## MoTaSi3C5 in R3m
HSE06 results
density of states within about 0.2 eV of the Fermi level: 0.239 states/eV per atom

## W2Ir3Co3 intermetallic in P-6m2
r2SCAN results
density of states within about 0.2 eV of the Fermi level: 0.465 states/eV per atom
spin polarisation near the Fermi level: 8.42 %
largest spin moment on one atom: 1.308 μB

## U2Rh2Sn in P4/mbm, +3% biaxial strain in the (001) plane
PBEsol results
strain normal to the (001) plane: -3.905 %

## DyCu2Si2 (dysprosium copper silicide) in I4/mmm
PBEsol results
remark: doubtful
density of states within about 0.2 eV of the Fermi level: 1.611 states/eV per atom

## MoAl12 in Im-3
HSE06 results
remark: doubtful: it includes the strain energy of another functional's geometry
formation energy: -0.14 eV/atom

## GaAlCo2Fe2Ti2 in P-4m2
RPA@r²SCAN results
formation energy: -0.48 eV/atom

## K2MgI4 (potassium magnesium iodide) in Cmmm
optB88-vdW results
electron effective mass: 0.37 m_e

## ordered AgCl0.5I0.5 in P3m1, +1.5% [11-20] uniaxial strain
GFN1-xTB (tight binding) results
energy relative to the unstrained cell: 0.532 meV/atom
uniaxial stress, positive in tension: 0.373 GPa

## Mn2MoN (manganese molybdenum nitride) in R3m, (11-20)-plane biaxial strain: -2%
PBEsol results
volume: 10.2 Å³/atom

## BSe in R-3m, under an applied pressure of 1 GPa
r²SCAN+D3(BJ) results
electron effective mass: 0.33 m_e

## W2MoTe6 in P-6m2
HSE06 results
calculated smallest direct gap: 1.279 eV

## SiH3Cl in Cmc21
rev-vdW-DF2 results
calculated smallest direct gap: 5.556 eV

## Ca2MoSeO8 in I-4
r2SCAN results
volume: 12.7 Å³/atom

## CsCl-type CoSi in Pm-3m, +0.5% [111] uniaxial strain
PBEsol results
volume: 10.4 Å³/atom

## Sn6Si3C in I-4m2
r2SCAN results
lattice constant a: 4.126 Å
lattice constant c: 30.69 Å
density: 5.138 g/cm³
mean distance to the nearest neighbour: 2.497 Å
shortest distance from Si to its first shell of neighbours: 2.427 Å
longest distance from Si to its first shell of neighbours: 2.582 Å

## MoOs3 intermetallic in Pmmn, in the CrOs3 lattice
HSE06 results
calculated band gap: 0.00 eV

## delafossite CoPdO2, strained +1.5% in shear between [1-100] and [0001]
r2SCAN results
density of states within about 0.2 eV of the Fermi level: 0.123 states/eV per atom
energy relative to the unstrained cell: 0.441 meV/atom
shear stress: 0.921 GPa

## MnFePt2Ni2 intermetallic in P2
PET-OMat-S (machine-learned potential) results
remark: doubtful
bulk modulus: 87 GPa

## NpI3 (neptunium iodide), 2D sheet
HISS results
magnetic moment: 1.00 μB/atom

## SiGe3 in Imm2
HSE06 results
calculated band gap: 0.73 eV

## KMoOsO6 in P312, on the lattice of KCrOsO6
HSE06 results
onset of strong absorption (10 per μm): 2.754 eV
reflectance at 589 nm: 18.37 %
refractive index at 589 nm: 2.500
extinction coefficient at 589 nm: 0.000
refractive index at 193 nm: 1.425
extinction coefficient at 193 nm: 1.016

## Cd2Cu4Ge2SeSTe6 in Cm, biaxially strained by +3% in the (001) plane, cell otherwise fixed
PBEsol results
energy relative to the unstrained cell: 17.37 meV/atom
mean in-plane stress, positive in tension: 3.415 GPa

## Fr4AuBr3 (francium gold bromide) in Cmmm
HSE06 results
volume: 52.9 Å³/atom

## LiAg2Cl3 (lithium silver chloride) in Cmmm
r2SCAN results
electron effective mass: 0.32 m_e

## CdSe (cadmium selenide) in P42/mnm, (100)-plane biaxial strain: +3%
PET-OMat-S (machine-learned potential) results
volume: 31.9 Å³/atom
lab value: unstrained CdSe (P63mc): volume = 28.05 Å³/atom (diffraction)

## NaRuS2 in P-3m1
r²SCAN-L results
formation energy: -0.75 eV/atom

## Cs2PdZnBr6 in I4/mmm
PET-MAD-S 1.6 (machine-learned potential) results
formation energy: -1.37 eV/atom

## LiYRhSb (lithium yttrium rhodium antimonide) in F-43m
RPA@r²SCAN results
formation energy: -0.89 eV/atom

## As in Imma
HSE06+D3(BJ) results
calculated band gap: 0.00 eV
lab value: As (grey amorphous): band gap = 1.2 eV (300 K)

## In5N3As2 in R3m
PBEsol results
remark: doubtful
density of states within about 0.2 eV of the Fermi level: 0.137 states/eV per atom

## LaNi2In intermetallic in Amm2
r2SCAN results
volume: 19.1 Å³/atom

## SnBiTe3 (tin bismuth telluride) in P21/m
LDA results
remark: doubtful
density of states within about 0.2 eV of the Fermi level: 0.523 states/eV per atom